DFT results

Task: estimate the DFT-HSE06 result for CaAgCu in P4/nmm.
Answer: density of electronic states g(E) within roughly 0.2 eV on either side of the Fermi level 0.309 states/eV per atom

Task: estimate the MACE-MPA-0 (machine-learned potential) result for InScAlN3 in C2/m.
Answer: V/N 11 A^3/atom

Q: What does DFT-r2SCAN give for SiN$_{2}$ in No. 205 (-2.4% biaxial strain parallel to (001))?
A: The softest optical mode frequency at q = 0 (negative if unstable) is 416.9 1/cm, the direction-averaged optical dielectric constant is 5.108 and the static refractive index n(0) averaged over directions is 2.260.

Task: estimate the r2SCAN+D3(BJ)-ATM result for sodium copper hafnium telluride (Na$_{2}$Cu$_{2}$HfTe$_{4}$) in No. 12.
Answer: density of electronic states g(E) within roughly 0.2 eV on either side of the Fermi level 0.090 states/eV per atom

Task: estimate the DFT-PBEsol result for YSeO$_{3}$F in No. 11 (ε_[100] = -1.5%, uniaxial) (remark: without LO-TO splitting).
Answer: highest optical phonon frequency at Γ 839 1/cm

Task: estimate the DFT-HSE06 result for Na6OPo2 in P-3m1.
Answer: calculated lowest direct band-gap energy E$_{dir}$ 1.644 eV

Task: estimate the GFN1-xTB (tight binding) result for Si5C in P3m1 (remark: without LO-TO splitting).
Answer: highest optical phonon frequency at Γ 635 1/cm

Task: estimate the rev-vdW-DF2 result for tungsten vanadium carbide (WVC$_{2}$) in No. 157.
Answer: V/N 11 A^3/atom

Q: What does DFT-PBEsol give for intermetallic Li$_{3}$Tl in No. 225 (under biaxial strain of +1% in the (111) plane, other dimensions fixed) (remark: without LO-TO splitting)?
A: The highest optical phonon frequency at Γ is 348 1/cm.

Q: What does DFT (LDA) give for LaMnSbO$_{6}$ in No. 149?
A: The largest single-site spin moment (m$_{max}$) is 2.834 μB.

Task: estimate the rVV10 result for elemental selenium in No. 12 (pressure: 4 GPa).
Answer: density of electronic states g(E) within roughly 0.2 eV on either side of the Fermi level 0.397 states/eV per atom

Q: What does DFT-HSE06 give for magnesium niobium oxide (Mg$_{3}$Nb$_{2}$O$_{8}$) in No. 12 (ε_[001] = -3%, uniaxial)?
A: The softest optical mode frequency at q = 0 (negative if unstable) is 126.2 1/cm.

Task: estimate the DFT-r2SCAN result for calcium zinc selenide (Ca$_{2}$Zn$_{3}$Se$_{5}$) in No. 160.
Answer: calculated E$_{g}$ 1.9 eV

Q: What does DFT-HSE06 give for PbCaF4 in I41/amd?
A: The calculated lowest direct band-gap energy E$_{dir}$ is 6.312 eV.

Q: What does SOGGA give for ordered Cs$_{0.5}$K$_{0.5}$InO in No. 8?
A: The calculated E$_{g}$ is 0.6 eV.

Task: estimate the PET-OMAD-S (machine-learned potential) result for ordered PbSnSeTe$_{0.5}$S$_{0.5}$ in No. 8 (ε_[010] = -1.6%, uniaxial).
Answer: softest optical mode frequency at q = 0 (negative if unstable) 33.92 1/cm

Q: What does DFT-PBEsol give for TaVSi2 in P2/m?
A: The transverse acoustic velocity v$_{T}$ in polycrystalline form is 3.029 km/s and the elastic-constant Debye temperature T$_{D}$ is 418.1 K.

Q: What does rMS-RPBEl give for intermetallic TaMoZn$_{4}$ in No. 216?
A: The V/N is 14 A^3/atom.

Task: estimate the GW (G0W0@PBE) result for sodium copper antimonide (Na$_{5}$CuSb$_{2}$) in No. 166.
Answer: calculated lowest direct band-gap energy E$_{dir}$ 1.458 eV

Q: What does DFT-r2SCAN give for ordered W$_{0.5}$Mo$_{0.5}$O$_{3}$ in No. 160 (uniaxial strain ∥ [0001]: +2%, transverse dimensions constant) (remark: without LO-TO splitting)?
A: The highest optical phonon frequency at Γ is 1044 1/cm.

Task: estimate the PET-OMat-S (machine-learned potential) result for CsGaC2S6 in R-3.
Answer: elastic modulus C$_{44}$ 3.69 GPa, ν (Hill average) 0.319, v$_{L}$ (polycrystal) 3.476 km/s, transverse acoustic velocity v$_{T}$ in polycrystalline form 1.792 km/s and elastic-constant Debye temperature T$_{D}$ 202.3 K

Q: What does PBEsol+SOC give for Rb2Na2HgAs2 in R-3m?
A: The softest optical mode frequency at q = 0 (negative if unstable) is 28.27 1/cm.

Task: estimate the DFT-r2SCAN result for SnGe$_{2}$Pb$_{2}$ in No. 8.
Answer: crystal density 6.996 g/cm³, average distance from each atom to its closest neighbor 2.660 Å, unit-cell parameter a 14.88 Å, unit-cell parameter b 4.400 Å, lattice constant c 11.17 Å and β (conventional cell) 118.3 deg

Task: estimate the PET-OMAD-S (machine-learned potential) result for rock salt strontium monoxide (shear strain of +3.6% between the [001] and [110] directions) (remark: without LO-TO splitting).
Answer: highest optical phonon frequency at Γ 199 1/cm
In experiments on unstrained SrO (Fm-3m), the highest zone-centre phonon is 227 cm⁻¹ (infrared dielectric response).

Task: estimate the DFT-PBEsol result for magnesium germanium nitride in No. 8 (remark: without LO-TO splitting).
Answer: highest optical phonon frequency at Γ 790 1/cm

Q: What does DFT-PBEsol give for AlB$_{2}$N$_{3}$ in No. 115 (under biaxial strain of +1.5% in the (001) plane, other dimensions fixed)?
A: The calculated E$_{g}$ is 2.2 eV.

Task: estimate the HISS result for intermetallic Fe$_{5}$Ni in No. 123 (ε_[001] = -1.5%, uniaxial) (remark: not the ground state).
Answer: density of electronic states g(E) within roughly 0.2 eV on either side of the Fermi level 0.345 states/eV per atom, degree of spin polarisation around E$_{F}$ -35.82 %, largest single-site spin moment (m$_{max}$) 3.228 μB, strain energy per atom 1.489 meV atom⁻¹ and tension-positive uniaxial stress -2.671 GPa

Q: What does DFT-HSE06 give for cadmium antimonide (CdSb$_{2}$) in No. 98 (under biaxial strain of +1.5% in the (110) plane, other dimensions fixed)?
A: The calculated E$_{g}$ is 0.3 eV.

Q: What does DFT-r2SCAN give for TiTa2W3 in P-3m1?
A: The unit-cell parameter a is 4.563 Å, the lattice constant c is 5.504 Å, the crystal density is 16.09 g/cm³ and the average distance from each atom to its closest neighbor is 2.751 Å.

Task: estimate the DFT-PBEsol result for KNa$_{4}$CuO$_{2}$Se in No. 123.
Answer: directionally averaged hole effective mass (harmonic mean) 1.781 mₑ, Hill-averaged shear modulus G$_{H}$ 17.17 GPa, Hill-averaged Young's modulus 44.25 GPa, elastic modulus C$_{11}$ 62.65 GPa and elastic modulus C$_{12}$ 17.11 GPa

Q: What does DFT-PBEsol give for SnGe$_{4}$C in No. 119?
A: The ΔH$_{f}$ is 0.5 eV atom⁻¹.

Q: What does DFT (LDA) give for SrNiSeO$_{6}$ in No. 149 (pressure: 4 GPa) (remark: doubtful)?
A: The static relative permittivity is 10.